Calculated properties

- (100) YSc2In2N5 surface (C2/m, No. 12), 18.7 Å thick film: HSEsol calculated lowest direct band-gap energy E_dir 0.599 eV
- MnP-type platinum monogermanide: LAK calculated energy band gap 0.00 eV; vs observed: band gap 0 eV (a metal, no gap)